Calculated properties

orthorhombic InS in Pnnm
functional: rev-vdW-DF2
calculated Eg^dir: 1.422 eV
experiment: smallest direct gap = 2.58 eV (orthorhombic, single crystal, 10 K, optical absorption)

orthorhombic CsFH₂Na₂ in No. 71
functional: DFT (PBEsol)
⟨ε∞⟩: 2.869
n∞ (orientational average): 1.694